* AgCu2BiSe4 [I-42m]: SevenNet-l3i5 (machine-learned potential) K_0 53 GPa
* Ti2Sr2O5 [#123]: r2SCAN meta-GGA average DOS within approximately ±0.2 eV of the Fermi level 0.352 states/eV per atom, G_VRH 84.83 GPa, E_Hill 212.7 GPa, elastic stiffness coefficient c11 318.3 GPa, elastic stiffness coefficient c12 137.2 GPa, elastic stiffness coefficient c13 74.97 GPa
* C3H6N6O5 [#14], external pressure of 1.5 GPa: TM (remark: doubtful) hole eff. mass (directional harmonic avg.) 6.705 m₀
* Ba2ZnBi2 [Ibam], -1.2% uniaxial strain along [010]: HSE06 hybrid DFT computed band gap 0.53 eV
* Fe3IrSi4 [R3]: PET-OMat-S (machine-learned potential) elastic stiffness coefficient c44 101.1 GPa, Hill-averaged Poisson ratio 0.274, longitudinal wave velocity of the polycrystalline aggregate 6.417 km/s, S-wave velocity of the polycrystalline material 3.579 km/s, Debye temperature derived from elastic moduli 522.2 K
* SrI2 [P63/mmc]: r2SCAN meta-GGA volume per atom 39.2 Å^3/atom [observed: SrI2 (Pbca): volume = 41.45 Å³/atom (diffraction)]
* ZrHf5O3 [#146]: MACE-MPA-0 (machine-learned potential) lowest zone-center optical phonon frequency (negative if imaginary) 68.22 1/cm
* LuSiO [#166]: r2SCANh computed direct gap E_g,dir 1.706 eV
* Cd7HgS6Se2 [#156]: PET-OMat-S (machine-learned potential) formation energy from the elements -0.57 eV per atom
* Sn2Al2BaO8 [#147]: G0W0+BSE binding energy E_b of the lowest-energy direct exciton 1.074 eV, lowest dipole-allowed exciton energy 4.005 eV, index of refraction at 589 nm (excitons included) 1.774
* Sn4Ge2S3Te3 [P2/m], at 4.5 GPa: PET-MAD-S 1.6 (machine-learned potential) volume per atom 25.1 Å^3/atom
* BaSnCl4 [P4/mmm]: SCAN hole eff. mass (directional harmonic avg.) 1.329 m₀
* InFe2Ti2 [#127]: AM05 net magnetization 0.50 μB per atom
* Y4CaBaO8 [#216]: DFT (PBEsol) lowest zone-center optical phonon frequency (negative if imaginary) 101.0 1/cm, ⟨ε_∞⟩ 3.885, isotropically averaged refractive index n(λ → ∞) 1.971, refractive index difference n_e − n_o 0.000
* Nb3TaAs2P2 [#8]: DFT (PBEsol) volume per atom 16.3 Å^3/atom
* CoMoW [#156]: DFT-LDA net magnetization 0.28 μB per atom
* SiSn [P-4m2]: DFT (PBEsol) average DOS within approximately ±0.2 eV of the Fermi level 0.071 states/eV per atom, G_VRH 34.33 GPa, E_Hill 86.81 GPa, elastic stiffness coefficient c11 109.2 GPa, elastic stiffness coefficient c12 31.11 GPa, elastic stiffness coefficient c13 43.71 GPa
* IrCo3Fe2Ti6 [#107], (110) plane strained biaxially by -4.5%: MACE-MPA-0 (machine-learned potential) volume per atom 13.1 Å^3/atom
* Sn2PbCaO6 [#25]: HSE06@PBE computed band gap 3.12 eV
* MnCu2GeS4 [#121]: PET-OMat-S (machine-learned potential) volume per atom 19.2 Å^3/atom
* NbTaRb2O6 [#44], under +1.12% shear between [010] and [100]: PET-MAD-S 1.6 (machine-learned potential) ΔE vs. the undeformed cell 0.528 meV per atom, σ_shear 1.102 GPa
* Cu2RhIrMo4 [#123]: HSEsol average DOS within approximately ±0.2 eV of the Fermi level 0.736 states/eV per atom
* IrCuAg2Co2 [#12]: PET-OMat-S (machine-learned potential) volume per atom 14.2 Å^3/atom
* Hf4CoP [P4/mcc], -2.25% uniaxial strain along [001]: r2SCAN meta-GGA average DOS within approximately ±0.4 eV of the Fermi level 0.874 states/eV per atom, uniaxial tensile stress (negative in compression) -4.471 GPa
* ordered W0.5Mo0.5O3 [#160], (0001) plane strained biaxially by -1%: DFT (PBEsol) electron band mass 0.77 m₀
* Ca3GdNP2 [Immm]: r2SCAN meta-GGA formation energy from the elements -1.41 eV per atom
* CoGe4 [#152]: r2SCAN meta-GGA average DOS within approximately ±0.4 eV of the Fermi level 0.221 states/eV per atom, G_VRH 63.98 GPa, E_Hill 158.8 GPa, elastic stiffness coefficient c11 183.6 GPa, elastic stiffness coefficient c12 69.04 GPa, elastic stiffness coefficient c13 49.41 GPa
* Ca3GeO5 [P-43m], -0.5% biaxial strain in the (001) plane: vdW-DF2 electron band mass 0.42 m₀
* KHf2PbO6 [C2/c]: SG4 computed band gap 0.00 eV
* cubic potassium hexabromostannate(IV): r2SCAN meta-GGA electron band mass 0.34 m₀
* Ni4W [#87]: r2SCAN+SOC average DOS within approximately ±0.2 eV of the Fermi level 0.861 states/eV per atom
* ZnCd3STeSe2 [#38]: r2SCAN meta-GGA volume per atom 27.7 Å^3/atom